First-principles data

Within DFT-r2SCAN, TlCl (Cmmm) is found to have a V/N of 31 A^3/atom. Experiment gives TlCl (Pm-3m) a volume of 29.68 Å³/atom (diffraction).
Within DFT-r2SCAN, MgBeGeSiN4 (Pc) is found to have a highest piezoelectric coupling k² for thickness-longitudinal vibration of 3.2 %, a highest longitudinal piezoelectric charge constant of 3.4 pC/N, a largest e_33 over all crystal orientations of 1.04 C m⁻², a maximum effective transverse piezoelectric coefficient e31,f of 0.77 C m⁻², a maximum longitudinal piezoelectric voltage coefficient of 39.0 mV m/N and a (e31,f²/ε)_max of 6.9 GPa.